According to DFT-HSE06, wurtzite CdS in P63mc has a shear modulus (Hill average) of 18.66 GPa, a Young's modulus (Hill average) of 50.72 GPa, an elastic constant C11 of 86.33 GPa, an elastic constant C12 of 50.27 GPa, an elastic constant C13 of 42.71 GPa and an elastic constant C33 of 94.77 GPa. In the lab, it shows a shear modulus of 15 GPa (hexagonal, 293 K, polycrystal average from single-crystal data), a Young's modulus of 42 GPa (hexagonal, 293 K, polycrystal average from single-crystal data), a C11 of 90.7 GPa, a C12 of 52.08 GPa (wurtzite, single crystal, 300 K, adiabatic), a C13 of 45.67 GPa (hexagonal, single crystal, 298 K) and a C33 of 93.8 GPa (hexagonal, single crystal, constant electric field).
According to SevenNet-0 (machine-learned potential), ordered Ba0.5Sr0.5ZrAs2 in P-6m2 (superlattice with 1/1 periodicity) has a shear modulus (Hill average) of 23.48 GPa, a Young's modulus (Hill average) of 61.95 GPa, a highest zone-centre vibration of the computed cell of 195.5 cm⁻¹, a Poisson's ratio (Hill average) of 0.319, a longitudinal speed of sound in a polycrystal of 3.990 km/s and a transverse speed of sound in a polycrystal of 2.056 km/s.
According to PET-OMAD-S (machine-learned potential), Cd2 Mg4 S2 Se1 Te3 in Cm has a shear modulus (Hill average) of 13.48 GPa, a Young's modulus (Hill average) of 36.62 GPa, a highest zone-centre vibration of the computed cell of 348.8 cm⁻¹, a Poisson's ratio (Hill average) of 0.359, a longitudinal speed of sound in a polycrystal of 3.867 km/s and a transverse speed of sound in a polycrystal of 1.815 km/s.
According to PET-MAD-S 1.6 (machine-learned potential), intermetallic Ta2Ti2WRu3 in P4mm (superlattice with 2/2 periodicity) has a shear modulus (Hill average) of 87.38 GPa, a Young's modulus (Hill average) of 224.5 GPa, a highest zone-centre vibration of the computed cell of 318.4 cm⁻¹, a Poisson's ratio (Hill average) of 0.285, a longitudinal speed of sound in a polycrystal of 4.805 km/s and a transverse speed of sound in a polycrystal of 2.637 km/s.
At the MACE-MPA-0 (machine-learned potential) level, lanthanum scandium aluminum oxide (LaScAl2O6) in P4/mmm (superlattice with 1/1 periodicity) shows a shear modulus (Hill average) of 104.3 GPa, a Young's modulus (Hill average) of 266.3 GPa, a Poisson's ratio (Hill average) of 0.277, a longitudinal speed of sound in a polycrystal of 7.952 km/s, a transverse speed of sound in a polycrystal of 4.417 km/s and an elastic Debye temperature of 671.6 K.
According to MACE-MPA-0 (machine-learned potential), Co2AgSn in P4/mmm has a shear modulus (Hill average) of 31.81 GPa, a Young's modulus (Hill average) of 86.96 GPa, an elastic constant C11 of 184.2 GPa, an elastic constant C12 of 59.86 GPa, an elastic constant C13 of 110.9 GPa and an elastic constant C33 of 106.1 GPa.
At the MACE-MPA-0 (machine-learned potential) level, chromium molybdenum arsenide (CrMoAs4) in P-3m1 (superlattice with 2/2 periodicity) (remark: doubtful: it relaxed to a cell whose proportions differ from the given one's by over 8%) shows a shear modulus (Hill average) of 26.75 GPa, a Young's modulus (Hill average) of 73.25 GPa, a Poisson's ratio (Hill average) of 0.369, a longitudinal speed of sound in a polycrystal of 4.294 km/s, a transverse speed of sound in a polycrystal of 1.954 km/s and an elastic Debye temperature of 251.7 K.
According to SevenNet-l3i5 (machine-learned potential), Ge1 Hg1 Sb2 in I-42d has a shear modulus (Hill average) of 10.84 GPa, a Young's modulus (Hill average) of 29.45 GPa, an elastic constant C11 of 46.25 GPa, an elastic constant C12 of 29.58 GPa, an elastic constant C13 of 29.10 GPa and an elastic constant C33 of 43.25 GPa.
At the MACE-MPA-0 (machine-learned potential) level, KSbSTe in P21/m shows a shear modulus (Hill average) of 11.54 GPa, a Young's modulus (Hill average) of 28.44 GPa, a highest zone-centre vibration of the computed cell of 228.7 cm⁻¹, a Poisson's ratio (Hill average) of 0.232, a longitudinal speed of sound in a polycrystal of 2.825 km/s and a transverse speed of sound in a polycrystal of 1.669 km/s.
According to PET-OMat-S (machine-learned potential), B1 Nb2 P1 in P6_3/mmc has a shear modulus (Hill average) of 137.4 GPa, a Young's modulus (Hill average) of 333.6 GPa, an elastic constant C11 of 325.0 GPa, an elastic constant C12 of 105.1 GPa, an elastic constant C13 of 126.0 GPa and an elastic constant C33 of 393.9 GPa.
According to SevenNet-0 (machine-learned potential), Ir2 Mg2 Ti1 V1 Zn2 in Pmn2_1 (superlattice with 2/2 periodicity) has a shear modulus (Hill average) of 22.41 GPa, a Young's modulus (Hill average) of 63.41 GPa, a Poisson's ratio (Hill average) of 0.414, a longitudinal speed of sound in a polycrystal of 4.115 km/s, a transverse speed of sound in a polycrystal of 1.573 km/s and an elastic Debye temperature of 214.5 K.
At the SevenNet-l3i5 (machine-learned potential) level, ordered Ba0.5Sr0.5InSnH in Pm (superlattice with 1/1 periodicity) shows a shear modulus (Hill average) of 11.71 GPa, a Young's modulus (Hill average) of 31.31 GPa, a Poisson's ratio (Hill average) of 0.337, a longitudinal speed of sound in a polycrystal of 2.974 km/s, a transverse speed of sound in a polycrystal of 1.475 km/s and an elastic Debye temperature of 164.8 K.
According to rigid-ion Morse (force field), NiAs-type BaO in P63/mmc has a shear modulus (Hill average) of 26.77 GPa, a Young's modulus (Hill average) of 69.27 GPa, an elastic constant C11 of 78.00 GPa, an elastic constant C12 of 43.94 GPa, an elastic constant C13 of 34.30 GPa and an elastic constant C33 of 129.8 GPa. In experiments on BaO (Fm-3m), the shear modulus is 35.4 GPa.
At the PET-OMat-S (machine-learned potential) level, Ca1 Cs1 Mg1 Rb1 Sb2 in Pmm2 (superlattice with 1/1 periodicity) shows a shear modulus (Hill average) of 11.25 GPa, a Young's modulus (Hill average) of 27.96 GPa, a highest zone-centre vibration of the computed cell of 209.0 cm⁻¹, a Poisson's ratio (Hill average) of 0.242, a longitudinal speed of sound in a polycrystal of 2.993 km/s and a transverse speed of sound in a polycrystal of 1.746 km/s.
According to SevenNet-0 (machine-learned potential), HfTiO in P2/m (1 + 1 superlattice) has a shear modulus (Hill average) of 75.42 GPa, a Young's modulus (Hill average) of 203.5 GPa, a Poisson's ratio (Hill average) of 0.349, a longitudinal speed of sound in a polycrystal of 5.754 km/s, a transverse speed of sound in a polycrystal of 2.772 km/s and an elastic Debye temperature of 388.0 K.
At the SevenNet-0 (machine-learned potential) level, bismuth tantalum vanadium oxide (Bi2TaVO8) in P2/c (superlattice with 2/2 periodicity) shows a shear modulus (Hill average) of 32.23 GPa, a Young's modulus (Hill average) of 88.86 GPa, a Poisson's ratio (Hill average) of 0.378, a longitudinal speed of sound in a polycrystal of 4.865 km/s, a transverse speed of sound in a polycrystal of 2.152 km/s and an elastic Debye temperature of 290.3 K.
According to DFT-PBEsol, TiRhCu4 in F-43m has a shear modulus (Hill average) of 70.27 GPa, a Young's modulus (Hill average) of 187.6 GPa, an elastic constant C11 of 300.8 GPa, an elastic constant C12 of 133.6 GPa, an elastic constant C44 of 62.56 GPa and a Poisson's ratio (Hill average) of 0.335.
At the MACE-MPA-0 (machine-learned potential) level, intermetallic TaRuCoAl in F-43m shows a shear modulus (Hill average) of 87.49 GPa, a Young's modulus (Hill average) of 234.8 GPa, an elastic constant C11 of 313.7 GPa, an elastic constant C12 of 213.7 GPa, an elastic constant C44 of 127.3 GPa and a highest zone-centre vibration of the computed cell of 305.7 cm⁻¹.
According to DFT-r2SCAN, Ag1 Ga1 S1 Se1 in Pmm2 (superlattice with 3/3 periodicity) has a shear modulus (Hill average) of 19.91 GPa, a Young's modulus (Hill average) of 54.07 GPa, a Poisson's ratio (Hill average) of 0.358, a longitudinal speed of sound in a polycrystal of 4.161 km/s, a transverse speed of sound in a polycrystal of 1.959 km/s and an elastic Debye temperature of 230.5 K.
According to PET-OMat-S (machine-learned potential), inverse Heusler Fe2CoGe has a shear modulus (Hill average) of 84.33 GPa, a Young's modulus (Hill average) of 221.8 GPa, an elastic constant C11 of 264.2 GPa, an elastic constant C12 of 167.0 GPa, an elastic constant C44 of 121.9 GPa and a Poisson's ratio (Hill average) of 0.315.
At the MACE-MPA-0 (machine-learned potential) level, intermetallic Nb4Cr2IrRh in P4/mmm (superlattice with 1/1 periodicity) shows a shear modulus (Hill average) of 49.87 GPa, a Young's modulus (Hill average) of 139.4 GPa, an elastic constant C11 of 287.2 GPa, an elastic constant C12 of 182.5 GPa, an elastic constant C13 of 204.2 GPa and an elastic constant C33 of 296.0 GPa.
At the MACE-MPA-0 (machine-learned potential) level, Ti2W4MnCo in P-4m2 (1 + 1 superlattice) shows a shear modulus (Hill average) of 75.68 GPa, a Young's modulus (Hill average) of 204.6 GPa, a highest zone-centre vibration of the computed cell of 261.0 cm⁻¹, a Poisson's ratio (Hill average) of 0.351, a longitudinal speed of sound in a polycrystal of 5.009 km/s and a transverse speed of sound in a polycrystal of 2.397 km/s.
At the PET-OMat-S (machine-learned potential) level, ZrTiTa2V4Ge4 in Pmm2 (1 + 1 superlattice) shows a shear modulus (Hill average) of 68.65 GPa, a Young's modulus (Hill average) of 181.2 GPa, a Poisson's ratio (Hill average) of 0.320, a longitudinal speed of sound in a polycrystal of 5.443 km/s, a transverse speed of sound in a polycrystal of 2.801 km/s and an elastic Debye temperature of 372.6 K.
According to SevenNet-0 (machine-learned potential), Eu2 F1 H1 Li2 Te2 in P2_1/m (superlattice with 2/2 periodicity) has a shear modulus (Hill average) of 19.52 GPa, a Young's modulus (Hill average) of 50.77 GPa, a Poisson's ratio (Hill average) of 0.301, a longitudinal speed of sound in a polycrystal of 3.436 km/s, a transverse speed of sound in a polycrystal of 1.834 km/s and an elastic Debye temperature of 220.3 K.